Calculated properties

crystal, space group, theory, result, lab value
LiIrGa2, Fm-3m, PBE+SOC, calculated band-gap energy 0.00 eV, "band gap 0 eV (a metal, no gap)"
Al3AsSb2, Imm2, r²SCAN, average volume per atom 27.2 Å³ per atom, -
tetragonal Mn₆InGaC₂, "P4/mmm, #123", GGA-PBE, density of states within about 0.2 eV of the Fermi energy 0.753 states/eV per atom; spin polarization near E_F -42.44 %; maximum spin magnetic moment on a single atom 2.628 μB, -
cubic Ag₂SeBr₆, "Fm3̄m, #225", GGA-PBE, effective mass of electrons 0.28 m₀, -